Simulation summary

Q: What does PBE give for chalcopyrite AlCuS2 (+1% [100] uniaxial strain)?
A: The cell volume per atom is 18.8 Å3/atom.
Measurements on unstrained AlCuS2 (I-42d) find a volume of 18.57 Å³/atom (diffraction).

Task: estimate the PBEsol result for zinc-blende GaN (space group No. 216).
Answer: VRH Poisson's ratio 0.264, empirically predicted hardness HV 15.88 GPa, longitudinal wave speed cL in a polycrystal 7.330 km s⁻¹, polycrystalline shear wave velocity 4.151 km s⁻¹ and elastic Debye temperature θD 610.8 K
Experiment gives GaN (F-43m) a Knoop hardness of 1830 kgf/mm² (zincblende). Experiment gives GaN (P63mc) a Poisson's ratio of 0.23 (biaxial strain, survey of literature data, x-ray lattice strain), a longitudinal speed of sound of 7.799 km/s (single crystal, average of measured single-crystal elastic constants), a transverse speed of sound of 4.444 km/s (single crystal, average of measured single-crystal elastic constants) and a Debye temperature of 600 K (298 K).

Q: What does PBEsol give for Sn3Bi2 (space group Pn-3m)?
A: The cell volume per atom is 37.4 Å3/atom.

Q: What does PBEsol give for cotunnite-type BaBr2 (2 GPa)?
A: The largest Ba–ligand distance in the first coordination shell is 3.572 Å and the relative change in volume ΔV/V0 is -5.806 %.